1. orthorhombic RhCuAl (Pmmm, orthorhombic): MACE-MPA-0 (machine-learned potential) (remark: without LO-TO splitting) highest zone-center phonon frequency 339 cm⁻¹
2. orthorhombic CoNiSi2 (Pmn21, orthorhombic), using the CoNiGe2 cell parameters: PW91 density of states within about 0.2 eV of the Fermi level 0.396 states/eV per atom
3. rhombohedral ZrHfCN (R3m, rhombohedral): LAK formation energy -1.50 eV per atom
4. tetragonal La3Sc3Tl2C2 (P-4m2, tetragonal), ε_biax = +3% in the (001) plane: PBEsol volume 23.7 Å³ per atom
5. In3P2As (P3m1), -1% biaxial strain in the (0001) plane: PBE+D3 energy relative to the unstrained cell 2.180 meV/atom, mean in-plane stress, positive in tension -1.314 GPa
6. hexagonal Rb3Sb (P63/mmc), +2.4% biaxial strain in the (0001) plane, other dimensions held: PBEsol energy relative to the unstrained cell 4.656 meV/atom, mean in-plane stress, positive in tension 0.635 GPa
7. zinc-blende ZnTe: PBEsol+D3(BJ)+SOC bulk modulus 55 GPa [experimental value: bulk modulus = 52.8 GPa (zincblende, low-temperature limit)]
8. cubic K2TaCl6 (Fm-3m, cubic): LDA lattice constant a 9.500 Å, density 3.655 g/cm³, mean distance to the nearest neighbour 2.593 Å [experimental value: a = 9.993 Å (293 K, diffraction); K2TaCl6 (phase not stated): density = 3.017 g/cm³]
9. rhombohedral Hf2CN (R-3m, rhombohedral): LDA+SOC calculated band gap 0.00 eV
10. monoclinic Mo4SSe6Te (Pm, monoclinic): PBE+D3(BJ) lattice constant a 5.689 Å, lattice constant b 3.289 Å, lattice constant c 12.82 Å, density 7.044 g/cm³, mean distance to the nearest neighbour 2.510 Å, β of the conventional cell 90.02 °
11. K2NaCl3 (P-3m1), +2.4% biaxial strain in the (0001) plane: PBE mean in-plane stress, positive in tension 0.672 GPa
12. tetragonal MgPb (P4/mmm, tetragonal), (001) biaxial strain, ε_∥ = +3.6%, ε_⊥ = 0: PBE mean distance to the nearest neighbour 3.328 Å, shortest distance from Pb to its first shell of neighbours 3.328 Å, longest distance from Pb to its first shell of neighbours 3.872 Å
13. orthorhombic Ga3AlSb4 (Pmm2, orthorhombic), ε_[010] = -0.75%, uniaxial: PBEsol longest distance from Sb to its first shell of neighbours 2.662 Å, mean transverse strain 0.192 %
14. orthorhombic AlB3N4 (Pmm2, orthorhombic), at a pressure of 1 GPa: CHGNet 0.3.0+D3(BJ) (machine-learned potential) volume 9.6 Å³ per atom
15. CdPbTe2 (P3m1): PBE hole mass (harmonic mean over directions) 0.522 m_e
16. rhombohedral Ni4GeSi3 (R3, rhombohedral), ε_biax = -2% in the (0001) plane: PET-OMat-S (machine-learned potential) energy relative to the unstrained cell 5.408 meV/atom, mean in-plane stress, positive in tension -3.684 GPa
17. tetragonal CuO (P42/mmc, tetragonal), ε_biax = +1% in the (001) plane: PBE volume 11.5 Å³ per atom [experimental value: unstrained CuO (C2/c): volume = 10.13 Å³/atom (diffraction)]
18. orthorhombic TiVGe2Si2 (F222, orthorhombic): LDA formation energy -0.47 eV per atom
19. monoclinic InAlGa3Sb5 (Pm, monoclinic), ε_[001] = +2%, uniaxial: PBEsol volume 30.3 Å³ per atom
20. orthorhombic HfSn2GeO8 (Pmmm, orthorhombic): PBEsol lattice constant a 3.134 Å, lattice constant b 6.662 Å, lattice constant c 6.692 Å, density 7.329 g/cm³, mean distance to the nearest neighbour 2.005 Å, shortest distance from Ge to its first shell of neighbours 1.949 Å
21. MgZnS2 (P-4m2): PET-OMAD-S (machine-learned potential) volume 20.8 Å³ per atom
22. trigonal HfSnSSe3 (P3m1, trigonal), at a pressure of 4.5 GPa: PBE+D3(BJ) lattice constant a 3.664 Å, lattice constant c 11.31 Å, density 7.150 g/cm³, mean distance to the nearest neighbour 2.623 Å, shortest distance from Se to its first shell of neighbours 2.642 Å, longest distance from Se to its first shell of neighbours 2.663 Å
23. tetragonal Li4Fe4As3Bi (P4mm, tetragonal), ε_[001] = -2.4%, uniaxial: PBE net magnetic moment 0.11 μB per atom
24. monoclinic Sn4SSeTe2 (P2/m, monoclinic): PBEsol calculated band gap 0.00 eV
25. monoclinic TaNb2VO10 (Pm, monoclinic), ε_[100] = +1.5%, uniaxial: r2SCAN+D3(BJ) lattice constant a 6.665 Å, lattice constant b 3.733 Å, lattice constant c 6.692 Å, density 5.762 g/cm³, mean distance to the nearest neighbour 1.818 Å, shortest distance from Ta to its first shell of neighbours 1.810 Å
26. MgCdTe2 (P4/mmm): PBEsol (remark: without LO-TO splitting) highest zone-center phonon frequency 169 cm⁻¹
27. tetragonal ScIrSi3 (I4mm, tetragonal), ε_[110] = +4.5%, uniaxial: PBEsol volume 16.3 Å³ per atom
28. trigonal GaInAs2 (P3m1, trigonal): PBE0 calculated smallest direct gap 1.469 eV [experimental value: Ga0.5In0.5As (alloy, F-43m): band gap = 0.72 eV (polycrystal, 300 K, direct, n = 5e16 to 2.5e18 cm-3, photoconductivity)]
29. TaVGe2Si2 (Cm): PET-OMAD-S (machine-learned potential) (remark: without LO-TO splitting) highest zone-center phonon frequency 351 cm⁻¹
30. wurtzite ZnS: PBE volume 20.2 Å³ per atom [experimental value: volume = 19.81 Å³/atom (diffraction)]
31. tetragonal SbBP2 (P-4m2, tetragonal): PBE density 4.422 g/cm³, mean distance to the nearest neighbour 2.209 Å, lattice constant a 3.129 Å, lattice constant c 7.463 Å, mean distance from the Sb site to its 4 nearest neighbours 3.026 Å
32. monoclinic SnGe3Se4 (Pm, monoclinic): SevenNet-l3i5 (machine-learned potential) volume 25.4 Å³ per atom